Compound & Space group & Functional & Remark & Top optical phonon [cm-1] & measured \\
\hline
ilmenite-type magnesium metatitanate & - & DFT-PBEsol & without LO-TO splitting & 702 & highest zone-centre phonon = 714 cm⁻¹ (powder, 293 K, Raman spectroscopy) \\
orthorhombic GeSi3O8 & Cmmm & RPBE & without LO-TO splitting & 869 & - \\